{"formula": "BaSi2", "sg": "P4332", "case": "Au at the Si position, site fraction 1/16", "xc": "HSE", "theoretical widest band gap in the vicinity of the Fermi level [eV]": 0.231, "theoretical E_gap (HOMO-LUMO) [eV]": 0.000, "measured": "undoped BaSi2 (phase not stated): band gap 1.3 eV (approximate value)"}
{"formula": "Na4CoO4", "sg": "P-1", "case": "neutral Na vacancy (site 3 of 4), 36-atom cell", "xc": "r2SCAN+rVV10", "remark": "not the ground state", "theoretical widest band gap in the vicinity of the Fermi level [eV]": 0.544, "theoretical E_gap (HOMO-LUMO) [eV]": 0.000}
{"formula": "MgO2", "sg": "Pa-3", "case": "Sc substituting for Mg, 1 in 16", "xc": "GGA-PBEsol", "theoretical widest band gap in the vicinity of the Fermi level [eV]": 2.843, "theoretical E_gap (HOMO-LUMO) [eV]": 0.000, "measured": "MgO2 (Pa-3): optical gap 4.41 eV (nanostructure, UV-Vis absorption)"}
{"formula": "ordered In0.5Ga0.5P0.75As0.25", "sg": "Cm", "xc": "HSE", "theoretical widest band gap in the vicinity of the Fermi level [eV]": 1.296, "theoretical E_gap (HOMO-LUMO) [eV]": 1.296}
{"formula": "K2NiF4-type Ba2ZrO4", "case": "Pd at the Zr position, site fraction 1/5", "xc": "HISS", "theoretical widest band gap in the vicinity of the Fermi level [eV]": 4.603, "theoretical E_gap (HOMO-LUMO) [eV]": 4.603}
{"formula": "ScTl2InBr6", "sg": "R3", "xc": "r²SCAN", "theoretical widest band gap in the vicinity of the Fermi level [eV]": 2.535, "theoretical E_gap (HOMO-LUMO) [eV]": 2.535}
{"formula": "SnGe2SiSe8", "sg": "P2", "xc": "GGA-PBEsol", "theoretical widest band gap in the vicinity of the Fermi level [eV]": 1.392, "theoretical E_gap (HOMO-LUMO) [eV]": 1.392}
{"formula": "KLiPdCl6", "sg": "P312", "case": "Br at the Cl position, site fraction 1/36", "xc": "HSE", "theoretical widest band gap in the vicinity of the Fermi level [eV]": 2.596, "theoretical E_gap (HOMO-LUMO) [eV]": 2.596}
{"formula": "Cs3MnH5", "sg": "I4/mcm", "case": "neutral H interstitial, 36-atom cell", "xc": "mBEEF", "theoretical widest band gap in the vicinity of the Fermi level [eV]": 2.390, "theoretical E_gap (HOMO-LUMO) [eV]": 2.390}
{"formula": "H3OBr", "sg": "R3m", "xc": "HSE06+D3(BJ)", "theoretical widest band gap in the vicinity of the Fermi level [eV]": 5.682, "theoretical E_gap (HOMO-LUMO) [eV]": 5.682}
{"formula": "ScHf2NbO8", "sg": "C2", "case": "F substituting for O (4-fold site), 1 in 16", "xc": "DFT-LDA", "theoretical widest band gap in the vicinity of the Fermi level [eV]": 2.822, "theoretical E_gap (HOMO-LUMO) [eV]": 0.000}
{"formula": "H6AsNO4", "sg": "I-42d", "case": "W at the As position, site fraction 1/4", "xc": "AM05", "theoretical widest band gap in the vicinity of the Fermi level [eV]": 3.231}